Simulation summary

With LDA, we obtain for a (100)-oriented film of HfO2 (hafnium oxide) (film thickness ~9 Å) an ionization potential of 5.57 eV.
Calculations on the (110) facet of Sc2InN3 (scandium indium nitride) (I4/mmm) (6.7 Å thick film) with vdW-DF-cx yield an ionization potential of 4.14 eV.
Calculations on the (10-10) facet of wurtzite ZnS (P63mc) (6.6 Å thick film) with HSE06@PBE yield an ionization potential of 6.79 eV. Experiment gives ZnS (phase not stated) an ionisation energy of 7.5 eV (photothreshold).
Calculations on the (11-20) surface of Si2CGe (P3m1) (3.5 Å film) with r2SCAN yield an ionization potential of 4.73 eV.
With r2SCAN+D3(BJ), we obtain for a freestanding sheet of Pt2SSe3 (Cm) (2 ML) (remark: doubtful) an ionization potential of 5.69 eV.
Calculations on the (010) facet of YIn2N3 (yttrium indium nitride) (Immm) (9.6 Å thick film) with PBE+rVV10L yield an ionization potential of 4.09 eV.
Calculations on a freestanding sheet of 4H-SnS2 (1 layer thick) with PBEsol+D3(BJ) yield an ionization potential of 6.68 eV. In the lab, SnS2 (P-3m1) shows an ionisation energy of 6.44 eV (single crystal, 300 K, slight surface contamination, possible band bending, XPS).
With LDA, we obtain for the (010) facet of Ge5Si (Imm2) (H-terminated 18.2 Å slab) an ionization potential of 4.25 eV.
Calculations on the (11-20) facet of Pb4S2SeTe (R3m) (8.8 Å thick film) with r2SCAN yield an ionization potential of 4.92 eV.
Calculations on the (100) surface of ZrO2 (P42/nmc) (5.4 Å film) with PBEsol yield an ionization potential of 4.76 eV.
Calculations on a freestanding sheet of 3R-MoS2 (1 layer thick) with rev-vdW-DF2 yield an ionization potential of 5.96 eV. In the lab, MoS2 (2H monolayer, P63/mmc) shows an ionisation energy of 6.02 eV (monolayer, UPS).
With HSE06@PBE, we obtain for a freestanding sheet of SnGeS4 (I41/a) (1 layer thick) an ionization potential of 6.49 eV.
Calculations on the (11-20) facet of TiSiC2 (P3m1) (9.7 Å thick film) with r2SCAN yield an ionization potential of 4.37 eV.
With HSE06@PBE, we obtain for a freestanding sheet of Ga2SeS (remark: doubtful) an ionization potential of 6.34 eV.
With PBEsol, we obtain for the (010) facet of Mg4ZnO5 (magnesium zinc oxide) (Immm) (6.3 Å thick film) an ionization potential of 4.95 eV.
Calculations on the (11-20) facet of GaAlN2 (gallium aluminum nitride) (P3m1) (4.7 Å thick film) with HSE06@PBE yield an ionization potential of 6.32 eV.
Calculations on a freestanding sheet of Bi2OS2 (P4/nmm) (2 ML) with rev-vdW-DF2 yield an ionization potential of 5.29 eV.
With PBE, we obtain for the (11-20) surface of MgSiN2 (R3m) (9.3 Å film) an ionization potential of 4.73 eV.
Calculations on the (010) facet of Hg2ZnSSe2 (Cm) (8.5 Å thick film) with PBE yield an ionization potential of 5.58 eV.
With PBEsol+D3(BJ), we obtain for the (10-10) facet of MgZnSe2 (magnesium zinc selenide) (R-3m) (6.6 Å thick film) an ionization potential of 4.92 eV.
Calculations on a Se-on-S substitution (next to 1 Pt and 2 Sn) in a sheet of SnPt2S6 (tin platinum sulfide) (1 of 18 replaced) with HSE03 (remark: doubtful) yield an ionization potential of 6.52 eV.
Calculations on the (100) surface of beta-GaAlO3 (C2/m) (5.9 Å film) with PBE0@PBE yield an ionization potential of 8.57 eV.
Calculations on a sheet of Sb4S3Se3 (Pmc21) (2 layers) with r2SCAN+D4 (remark: doubtful) yield an ionization potential of 5.21 eV.
With r2SCAN+D4, we obtain for the (11-20) surface of HgZnTe2 (R3m) (4.4 Å film) an ionization potential of 5.45 eV.